First-principles data

[HSE06+D3] ScAlO3 perovskite: theoretical E_gap = 6.66 eV
[r2SCANh] spinel FeCr2S4: theoretical E_gap = 1.38 eV
[BLYP] Th2S3 (Pnma, orthorhombic): theoretical E_gap = 0.00 eV
[G0W0 from PBE] Na2In2GeSe6 (Cc, monoclinic), at the r2SCAN+rVV10 geometry: theoretical E_gap = 2.74 eV [experiment: band gap = 2.47 eV (powder, UV-vis-NIR diffuse reflectance)]
[HLE17] AuTeI (P2_1/c, monoclinic), at the r2SCAN+rVV10 geometry: theoretical E_gap = 0.93 eV [experiment: optical gap = 0.9 eV (approximate value, spectral reflectance)]
[an optimally tuned hybrid] CsHoZnTe3 (Cmcm, orthorhombic), at the r2SCAN+rVV10 geometry (remark: 4f levels left out): theoretical E_gap = 2.63 eV [experiment: band gap = 2.12 eV (approximate value)]
[r2SCAN0] In6S7 (P2_1/m, monoclinic): theoretical E_gap = 1.66 eV [experiment: band gap = 0.64 eV (single crystal, electrical conductivity and Hall coefficient against temperature)]
[B3LYP] SiS2-type BeBr2 (remark: it relaxed far from the starting structure): theoretical E_gap = 6.91 eV
[HSE06 with spin-orbit coupling] K2Sn2S5 (C2/c, monoclinic), at the r2SCAN+rVV10 geometry: theoretical E_gap = 2.40 eV [experiment: band gap = 2.36 eV (monoclinic)]
[HSEsol] KAg2SbS4 (I-42m, tetragonal): theoretical E_gap = 1.50 eV
[r2SCANh] gamma-CuI (F-43m), on the r2SCAN+rVV10 structure: theoretical E_gap = 2.53 eV [experiment: band gap = 3.1 eV (zincblende)]
[HSE06] Na2SrGeS4 (R3c, rhombohedral): theoretical E_gap = 3.82 eV [experiment: band gap = 3.8 eV (powder, optical absorption edge)]
[RPBE] Pb5Ge3O11 (P3): theoretical E_gap = 2.68 eV [experiment: band gap = 3.2 eV (single crystal, approximate)]
[LAK] Ba2YInSe5 (Cmc2_1, orthorhombic), at the r2SCAN+rVV10 geometry: theoretical E_gap = 1.94 eV [experiment: band gap = 2.31 eV (powder, diffuse reflectance)]
[PBE0] K2EuSiSe5 (P2_1/c, monoclinic): theoretical E_gap = 2.95 eV [experiment: band gap = 2.0 eV (monoclinic)]
[r2SCAN0] NaB15 (Imma, orthorhombic): theoretical E_gap = 1.26 eV
[G0W0 from r2SCAN, plus r2SCAN's shift by spin-orbit coupling] CdMoTeO6 (P-42_1m, tetragonal), at the r2SCAN+rVV10 geometry: theoretical E_gap = 4.95 eV [experiment: band gap = 3.59 eV (tetragonal)]
[DD-r2SCANH with r2SCAN's spin-orbit coupling] Bi2I4O13 (P212121), on the r2SCAN structure: theoretical E_gap = 4.89 eV
[TASK] Mn3Ta2O8 (I4_1/a, tetragonal), after r2SCAN+U structural relaxation: theoretical E_gap = 3.10 eV
[an optimally tuned hybrid with spin-orbit coupling] alpha-GeS, at the r2SCAN+rVV10 geometry: theoretical E_gap = 1.72 eV [experiment: band gap = 1.8 eV (orthorhombic)]
[r2SCAN+D3] EuZnGeS4 (Fddd, orthorhombic): theoretical E_gap = 0.00 eV [experiment: EuZnGeS4 (orthorhombic, Fdd2): band gap = 2.26 eV (single crystal)]
[r2SCANh] FeGe(OH)6 (P1, triclinic): theoretical E_gap = 2.65 eV
[G0W0 from r2SCAN] CsSc(SeO3)2 (Pnma), on the r2SCAN structure: theoretical E_gap = 7.19 eV [experiment: optical gap = 5.2 eV (298 K, UV-vis diffuse reflectance)]
[GLLB-SC] Cs2ZnGe3S8 (P21/c), on the r2SCAN+rVV10 structure (remark: it relaxed far from the starting structure): theoretical E_gap = 3.79 eV [experiment: Cs2ZnGe3S8 (phase not stated): band gap = 3.32 eV]
[LC-ωPBE] CdSb-type ZnAs, with r2SCAN cell and atomic positions: theoretical E_gap = 4.91 eV [experiment: band gap = 0.9 eV (diffuse reflectance)]
[mBJ] tellurantimony (Sb2Te3), at the r2SCAN+rVV10 geometry: theoretical E_gap = 0.37 eV [experiment: band gap = 0.3 eV (300 K)]
[an optimally tuned hybrid with spin-orbit coupling] CsPbI2Br (Pnma, orthorhombic), at the r2SCAN+rVV10 geometry: theoretical E_gap = 2.03 eV
[DD-r2SCANH with spin-orbit coupling] Cs2Cd3Te4 (Ibam, orthorhombic), at the r2SCAN+rVV10 geometry: theoretical E_gap = 2.84 eV [experiment: band gap = 2.45 eV (single crystal, direct, undoped)]
[r2SCAN+U] BaMnO3 (P6_3mc, hexagonal): theoretical E_gap = 2.75 eV
[HSE06, changed by as much as spin-orbit coupling changes the semilocal one] LiIO3 (P6_3, hexagonal), with r2SCAN cell and atomic positions: theoretical E_gap = 5.17 eV [experiment: band gap = 4.43 eV (experimental indirect gap at room temperature)]
[HSE06] Rb2In2(Te4O10)(TeO3)2 (P-1, triclinic): theoretical E_gap = 4.38 eV
[r2SCAN] tetradymite-type Sb2Te2Se (R-3m): theoretical E_gap = 0.35 eV [experiment: band gap = 0.34 eV (296 K, optical transmission)]